{"compound": "Cd2HgS2Te", "space_group": "Imm2", "system": "(100) surface, 12.9 Å film", "method": "HSE06", "computed E_g [eV]": 1.87}
{"compound": "V5Cr4Ni(110) slab", "space_group": "P4/mmm", "system": "8.2 Å film", "method": "vdW-DF3-opt2", "DOS within ~0.2 eV of E_F [states/eV per atom]": 1.128}
{"compound": "In5AlAsSb5", "space_group": "Cm", "method": "r2SCAN", "lattice parameter along the a axis [Å]": 15.04, "unit cell dimension b [Å]": 4.540, "lattice parameter c [Å]": 12.82}
{"compound": "TaCuZn2(110) slab", "space_group": "P4mm", "system": "5.9 Å film", "method": "vdW-DF-cx", "electron work function [eV]": 3.87}
{"compound": "trilithium vanadate (Li3VO4)", "space_group": "P2/c", "method": "r2SCAN", "enthalpy of formation [eV/atom]": -2.53}
{"compound": "Ti4Cu3O12", "space_group": "Im-3", "method": "PBEsol+DMFT", "highest long-lived on-site d-electron moment in the paramagnetic (PM) phase [Bohr magnetons]": 0.267, "highest instantaneous on-site magnetic moment of the d electrons [Bohr magnetons]": 0.849}
{"compound": "Ba4H4Se4I3Br", "space_group": "Cm", "method": "PET-OMat-S (machine-learned potential)", "enthalpy of formation [eV/atom]": -1.28}
{"compound": "Ba2IrO4", "space_group": "I4/mmm", "system": "point defect Sc_Ir, 1 in 5", "method": "r2SCAN", "DOS within ~0.4 eV of E_F [states/eV per atom]": 0.400}
{"compound": "FeMn4CoPt4", "space_group": "Amm2", "method": "PBEsol", "enthalpy of formation [eV/atom]": -0.02}
{"compound": "potassium dioxodithiomolybdate (K2MoO2S2)", "space_group": "C2/c", "system": "(001) slab, 8.2 Å film", "method": "HSEsol+SOC", "ionization energy [eV]": 6.57}
{"compound": "CdSn2Te3", "space_group": "I4/mmm", "system": "neutral point defect Va_Cd, 30-atom cell, from the pure elements", "method": "r2SCAN", "formation enthalpy [eV]": 0.59}
{"compound": "MoPd2(0001) slab", "space_group": "R-3m", "system": "20.2 Å film", "method": "r2SCAN", "surface energy [J/m²]": 1.19}
{"compound": "Hf4Pt16AlNi11", "space_group": "Cm", "method": "r2SCAN", "DOS within ~0.4 eV of E_F [states/eV per atom]": 0.701, "degree of spin polarisation around E_F [%]": -40.22, "largest on-site spin moment [Bohr magnetons]": 0.983}
{"compound": "Y3IrPd2Al3", "space_group": "P31m", "system": "neutral Y-on-Al antisite, 27-atom cell, from the pure elements", "method": "optB86b-vdW", "remark": "doubtful: it includes the strain energy of another functional's geometry", "formation enthalpy [eV]": 1.07}
{"compound": "YNiF5(110) slab", "space_group": "C2/c", "system": "10.1 Å film", "method": "PBEsol", "remark": "not the ground state", "computed E_g [eV]": 0.76}
{"compound": "Ca3PdCu", "space_group": "P21/m", "method": "r²SCAN+SOC", "remark": "doubtful: it includes the strain energy of another functional's geometry", "enthalpy of formation [eV/atom]": -0.35}
{"compound": "CoGe", "space_group": "Pnma", "system": "(100) surface, 8.0 Å film", "measured": "bulk CoGe (P213): band gap 0 eV (metallic, no gap)", "method": "BEEF-vdW", "computed E_g [eV]": 0.00}
{"compound": "BiSb2As5Te6", "space_group": "Pm", "method": "PBEsol", "enthalpy of formation [eV/atom]": -0.02}
{"compound": "ZrPd5Ga", "space_group": "P4/mmm", "system": "neutral point defect Va_Pd (12-fold site), 28-atom cell", "method": "optPBE-vdW", "DOS within ~0.4 eV of E_F [states/eV per atom]": 0.209}
{"compound": "ZrTiSe4", "space_group": "P2/m", "method": "rev-vdW-DF2", "DOS within ~0.4 eV of E_F [states/eV per atom]": 0.280}
{"compound": "In5Al2As7", "space_group": "I-4m2", "system": "point defect Ti_In (site 3 of 3), 1 in 10", "method": "PET-OMat-S (machine-learned potential)", "substitution energy E_sub [eV]": 0.25}
{"compound": "RuRh2", "space_group": "P-3m1", "system": "neutral N interstitial, 27-atom cell", "method": "HSE06", "DOS within ~0.4 eV of E_F [states/eV per atom]": 0.773}
{"compound": "Ca5Ag4Zn", "system": "film with its surfaces parallel to the (101) planes, about 7 Å thick ({510} on the underlying cubic axes), with Li for the outermost Ag", "method": "HISS+SOC", "electron work function [eV]": 2.80}
{"compound": "Nb4Pt5", "space_group": "I4/mmm", "method": "r2SCAN", "crystal density [g cm⁻³]": 15.24, "avg. NN distance r_NN [Å]": 2.784, "lattice parameter along the a axis [Å]": 8.755, "lattice parameter c [Å]": 3.829, "mean bond length at the Nb site for 12-fold coordination [Å]": 2.867}
{"compound": "In5Te6", "space_group": "C2/m", "system": "neutral C interstitial, 33-atom cell, In-rich", "method": "r2SCAN", "formation enthalpy [eV]": 3.40}
{"compound": "MgYAl", "system": "(10-10) film, about 9 Å thick, with Sc for the outermost Y", "method": "r2SCAN", "electron work function [eV]": 3.91}
{"compound": "BiGaO3(001) slab", "space_group": "Pcca", "system": "9.9 Å film", "method": "r²SCAN+SOC", "computed E_g [eV]": 2.02}
{"compound": "AlNbCN", "space_group": "P3m1", "method": "r²SCAN+SOC", "DOS within ~0.2 eV of E_F [states/eV per atom]": 0.628, "Fermi-surface average of v_F [10⁵ m/s]": 2.231}
{"compound": "Nb4GaC2P", "space_group": "P-6m2", "system": "(11-20) surface, 6.4 Å film", "method": "r2SCAN", "avg. NN distance r_NN [Å]": 2.219, "film thickness t from the outermost nuclear positions [Å]": 5.480, "min. internuclear distance [Å]": 2.072}
{"compound": "HfNbCoSi2", "space_group": "C2/m", "method": "LDA", "DOS within ~0.4 eV of E_F [states/eV per atom]": 0.591}
{"compound": "RhNiP(100) slab", "space_group": "P4/nmm", "system": "3.5 Å film", "method": "HISS", "remark": "doubtful", "computed minimum direct energy gap [eV]": 0.359}
{"compound": "Zr2TaSe6", "space_group": "R-3", "method": "rVV10", "computed E_g [eV]": 0.00}